Computed values

crystal & space group & case & functional & formation energy per atom [eV atom⁻¹] & observed \\
\hline
monoclinic Cd$_{3}$HgLi$_{8}$Cl$_{16}$ & #6 & - & r2SCAN+rVV10 & -1.73 & - \\
cubic CuNiP & #216 & - & r²SCAN & -0.28 & - \\
tetragonal PtBaLi & #129 & - & r²SCAN & -0.63 & - \\
orthorhombic Au$_{2}$ThY & #38 & - & r²SCAN & -0.83 & - \\
CeZr2O6 & Pmmn & - & r2SCAN+rVV10 & -3.73 & - \\
tetragonal Pt$_{2}$KB$_{2}$H & #123 & - & r²SCAN & -0.29 & - \\
rhombohedral Al$_{6}$C$_{3}$N$_{2}$ & #166 & - & r²SCAN & -0.63 & - \\
defect pyrochlore SnPbO$_{3}$ & - & - & r²SCAN & -1.46 & - \\
Pt7AuO16 & C2/m & - & r²SCAN & -0.52 & - \\
ZrReGe & P-62m & - & r²SCAN & -0.62 & - \\
Na3YH2O2 & R-3m & - & r²SCAN & -1.64 & - \\
tetragonal CdPd$_{2}$Y$_{5}$ & #140 & - & r²SCAN & -0.56 & - \\
orthorhombic BeSiN2 & Pna21 & - & r²SCAN & -1.40 & - \\
NiAs-type SnPt & #194 & - & r²SCAN & -0.61 & formation enthalpy = -117 kJ/mol, or -0.607 eV per atom (give or take 0.022, at 298 K, by direct calorimetry) \\
tetragonal CdLi$_{2}$Cl$_{4}$ & #121 & spin-unpolarized & r²SCAN & -1.73 & - \\
monoclinic Ac$_{3}$SbSe$_{3}$ & #5 & - & r2SCAN+rVV10 & -2.13 & - \\
rhombohedral Rh$_{2}$Pt$_{7}$Te$_{8}$ & #160 & - & r2SCAN+rVV10 & -0.34 & - \\
orthorhombic IrPtCl$_{8}$ & #21 & - & r2SCAN+rVV10 & -0.65 & - \\
orthorhombic BiRhLa & #62 & - & r2SCAN+rVV10 & -0.87 & - \\
orthorhombic Th$_{2}$CsTe$_{6}$ & #38 & - & PBE & -1.12 & - \\
orthorhombic RuAs & #62 & - & r²SCAN & -0.31 & - \\
monoclinic CuBa$_{2}$O$_{2}$I & #12 & - & PBE & -1.95 & - \\
HfSi2PoO8 & C2/m & - & r²SCAN & -2.62 & - \\
hexagonal Ta$_{2}$CuPS$_{2}$ & #186 & - & LDA & -0.95 & - \\
powellite (MoCaO$_{4}$) & - & - & r²SCAN & -2.76 & formation enthalpy = -372.3 kcal/mol, or -2.691 eV/atom (298 K) \\
CaThN2 & I41/amd & - & r²SCAN & -1.64 & - \\
PbBrF & P4/nmm & - & HSE06+D3 & -1.74 & - \\
Ru4B5 & P63/mmc & - & r²SCAN & -0.36 & - \\
rhombohedral SnSr$_{3}$Se$_{4}$ & #166 & - & r2SCAN+rVV10 & -1.87 & - \\
tetragonal NiAcGe$_{3}$ & #107 & - & LDA & -0.66 & - \\
rhombohedral Ta$_{2}$LiNaO$_{6}$ & #146 & - & r²SCAN & -2.91 & - \\
trigonal WB$_{3}$ & #164 & - & r²SCAN & -0.29 & - \\